DFT results

[r2SCAN meta-GGA] BaIr2SnSb in P21/m: mean atomic volume = 23.3 Å³ per atom
[r2SCAN meta-GGA] PdAu₂Ga₄ in C2/m, #12: mean atomic volume = 17.7 Å³ per atom
[r²SCAN+rVV10] Y6Sn2BiSe3 in C2/m: mean atomic volume = 27.2 Å³ per atom
[r²SCAN+U+rVV10] Cd3MnBr8 in R-3m: mean atomic volume = 28.4 Å³ per atom
[r2SCAN meta-GGA] LaEu₄O₅ in I4/mmm, #139: mean atomic volume = 16.3 Å³ per atom
[r²SCAN+rVV10] Ba₈IrZn₂ in C2/m, #12: mean atomic volume = 49.8 Å³ per atom
[r2SCAN meta-GGA] InGa6Al in P4/mmm: mean atomic volume = 18.7 Å³ per atom
[r²SCAN+rVV10] Cs₃Ho₃US₈ in R3̄m, #166: mean atomic volume = 30.1 Å³ per atom
[r²SCAN+U] Rb3Hg2NiF9 in P-3m1: mean atomic volume = 16.7 Å³ per atom
[r2SCAN meta-GGA] Fe3Pt in Fm-3m: mean atomic volume = 13.0 Å³ per atom [measured: Fe3Pt (Pm-3m): volume 12.97 Å³/atom (diffraction)]
[r²SCAN+rVV10] C₆H₁₈O₆OsP₃S₆ in C2/c, #15: mean atomic volume = 11.9 Å³ per atom [measured: volume 12.77 Å³/atom (298 K, diffraction)]
[r2SCAN meta-GGA] V₁₂Fe₃Ni in Pmmm, #47: mean atomic volume = 12.5 Å³ per atom
[r2SCAN meta-GGA] TiTaAl in Pnma, #62: mean atomic volume = 16.8 Å³ per atom
[r2SCAN meta-GGA] Co₂RhGa₄ in I4/mmm, #139: mean atomic volume = 13.8 Å³ per atom
[r2SCAN meta-GGA] V₃PdC in C2/m, #12: mean atomic volume = 12.3 Å³ per atom
[r²SCAN+rVV10] CuH₂P₂O₇ in C2/c, #15: mean atomic volume = 10.4 Å³ per atom